compound & space group & system & functional & remark & ω$_{max}$(Γ) [cm⁻¹] & experimental value \\
\hline
CsIBr6 & R-3m & - & DFT-LDA & without LO-TO splitting & 186 & - \\
Sn$_3$SeS$_5$ & P3m1 & - & r2SCAN+D3(BJ) & without LO-TO splitting & 357 & - \\
Ba$_3$La & Fm-3m & - & DFT (PBEsol) & without LO-TO splitting & 73 & - \\
In$_3$Al$_2$P$_2$Sb$_3$ & R3m & on the lattice of In3Al2As2Sb3 & DFT (PBEsol) & without LO-TO splitting & 391 & - \\
Mg$_2$PtO$_4$ & Cmmm & - & DFT (PBEsol) & without LO-TO splitting & 589 & - \\
delafossite YCuO$_2$ & R-3m & -1% uniaxial strain along [11-20] & DFT (PBEsol) & without LO-TO splitting & 676 & - \\
wurtzite cadmium oxide & P6$_3$mc & +1.5% biaxial strain in the (10-10) plane & vdW-DF3-opt2 & without LO-TO splitting & 431 & unstrained CdO (rocksalt, Fm-3m): highest zone-centre phonon = 262 cm⁻¹ (infrared measurements) \\
YSeO$_3$F & P2$_1$/m & - & DFT (PBEsol) & without LO-TO splitting & 838 & - \\